Task: estimate the PET-OMAD-S+D3(BJ) (machine-learned potential) result for Hf2GeN4 [No. 122] (-2.4% uniaxial strain along [001]).
Answer: cell volume per atom 12 Å^3/atom

Task: estimate the LAK result for L12 Mn3Ge (-1% biaxial strain in the (001) plane) (remark: doubtful).
Answer: cell volume per atom 16 Å^3/atom

Task: estimate the DFT (r2SCAN) result for rhombohedral AlLaO3 [No. 167] (+0.8% biaxial strain in the (10-10) plane).
Answer: lowest optical phonon frequency at Γ (imaginary shown as negative) 50.10 1/cm, mean phonon thermal conductivity κph at a temperature of 300 K 9.905 W m⁻¹ K⁻¹ and average lattice thermal conductivity of the isotopically pure crystal at room temperature 9.914 W m⁻¹ K⁻¹
When unstrained AlLaO3 (R-3c) is measured, the thermal conductivity is 9 W/(m K) (295 K).

Q: What does DFT (r2SCAN) give for Cu2CdBaP2 [No. 164] (remark: without LO-TO splitting)?
A: The maximum zone-center phonon frequency (no LO-TO splitting) is 245 1/cm.